Computed values

1. Au4Rb6BrCl (I4/mmm), on the lattice of Cs6Au4BrCl: HSE06 calculated energy gap 1.45 eV
2. Ba2CN2O (R-3m): HSE06 mass density 4.503 g/cm^3, average nearest-neighbor distance 2.004 Å, cell length a 4.101 Å, unit-cell edge length c 25.12 Å, average distance from the Ba site to its 6 nearest neighbors 2.793 Å
3. V3Cr (P4/mmm): HISS lowest Γ-point phonon frequency excluding acoustic modes (imaginary reported as negative) 149.0 cm⁻¹
4. potassium gold carbide KAuC2 (P4_2/mmc): HSE06 calculated E_g^dir 3.103 eV
5. potassium rubidium gallium fluoride KRbGa2F6 (P1): SCAN (remark: doubtful: it includes the strain energy of another functional's geometry) excess enthalpy over a mechanical mixture of P-1 RbGaF3 and P-1 KGaF3 2.384 meV/atom
6. thallium vanadium fluoride Tl2VF6 (Fm-3m), +0.8% uniaxial strain along [111]: optB88-vdW near-E_F spin polarization 100 %, max. atomic spin moment m_s 0.954 Bohr magnetons
7. Zn3HgSTe3 (P3m1): GAM lowest Γ-point phonon frequency excluding acoustic modes (imaginary reported as negative) 23.86 cm⁻¹
8. GaAl2PN2 (P3m1): HSE06 (remark: doubtful: it includes the strain energy of another functional's geometry) formation enthalpy -0.79 eV atom⁻¹
9. Pb4C3Ge (I-42m): LDA calculated energy gap 0.00 eV
10. Sc2LaNi intermetallic (P4mm): PET-OMat-S (machine-learned potential) atomic volume 23.4 A^3/atom
11. chalcopyrite AgAlS2 (I-42d), +2.4% biaxial strain in the (001) plane, other dimensions held: PBEsol (remark: without LO-TO splitting) maximum zone-center phonon frequency (no LO-TO splitting) 405 cm⁻¹
12. ordered Ta0.375Nb0.625 (P4/mmm): PBEsol ρ(300 K) 17.6 micro-ohm cm
13. V2Fe intermetallic (Fddd): PBEsol near-Fermi-level density of states (DOS, window half-width ≈ 0.2 eV) 0.887 states/eV per atom, isotropic shear modulus μ (Hill approximation) 69.93 GPa, Hill Young's modulus E_H 190.4 GPa, polycrystalline Poisson's ratio ν (Hill average) 0.362, polycrystalline longitudinal sound velocity 6.648 km/s, polycrystalline transverse sound velocity 3.095 km/s
14. ordered Sr0.5Ca0.5O (I4_1/amd): LDA (remark: doubtful: it includes the strain energy of another functional's geometry) formation enthalpy -3.19 eV atom⁻¹
15. Nb2Ti2ZrHfN6 (Amm2): AM05 (remark: doubtful: it includes the strain energy of another functional's geometry) excess enthalpy over a mechanical mixture of I4mm ZrTiNbN3 and I4mm HfTiNbN3 1.758 meV/atom
16. La3CuN (P4/mmm): PBEsol formation enthalpy -0.62 eV atom⁻¹
17. PdNiSn4 (P4/mmm), at 4 GPa: HSEsol (remark: without LO-TO splitting) maximum zone-center phonon frequency (no LO-TO splitting) 198 cm⁻¹
18. lutetium aluminum tantalum oxide LuAlTa2O8 (Imm2): HSE06 bulk elastic modulus 216 GPa
19. ScPd2Zn2 (P-3m1): HSE06 formation enthalpy -0.66 eV atom⁻¹
20. SnGe3Se2Te2 (R3m): r2SCAN average electron effective mass 0.29 m_e
21. silver thallium bismuth oxide Ag3Tl2BiO6 (C2/m), +0.8% biaxial strain in the (100) plane: PBEsol (remark: without LO-TO splitting) maximum zone-center phonon frequency (no LO-TO splitting) 525 cm⁻¹
22. chalcopyrite MgGeP2: LC-ωPBE+SOC calculated energy gap 6.32 eV [lab value: MgGeP2 (sphalerite, F-43m): band gap 2.0 eV]
23. Zn4Cu2Ga intermetallic (I4/mmm): PET-OMat-S (machine-learned potential) c44 49.09 GPa, polycrystalline Poisson's ratio ν (Hill average) 0.382
24. lanthanum iridium silicide LaIrSi (P4/nmm): PBEsol formation enthalpy -0.97 eV atom⁻¹
25. scandium yttrium aluminum nitride ScY2AlN4 (P2/m): r2SCAN average distance from the Y site to its 6 nearest neighbors 2.378 Å
26. AuLa2LiO2Se2 (P-4m2): r²SCAN+D3(BJ)-ATM atomic volume 19.1 A^3/atom
27. Sc3CoAl3Ga2 intermetallic (P-62m): PBEsol formation enthalpy -0.67 eV atom⁻¹
28. Cs2TeCl4IBr (I4mm): PET-OMat-S (machine-learned potential) atomic volume 39.0 A^3/atom
29. LaGeAl (P-6m2): PET-OMat-S (machine-learned potential) atomic volume 23.7 A^3/atom [lab value: LaGeAl (I41md): volume 23.23 Å³/atom (diffraction)]
30. pyrite-type ZnO2: HSE06 calculated energy gap 4.51 eV [lab value: ZnO2 (Pa-3): band gap 4.6 eV (nanostructure, optical absorption)]
31. wurtzite MgTe (P63mc), at 1 GPa: sX-LDA atomic volume 30.9 A^3/atom [lab value: MgTe (P63mc) at ambient pressure: volume 32.42 Å³/atom (diffraction)]
32. indium telluride In2Te5 (I4/m): r²SCAN+D3(BJ) calculated energy gap 1.35 eV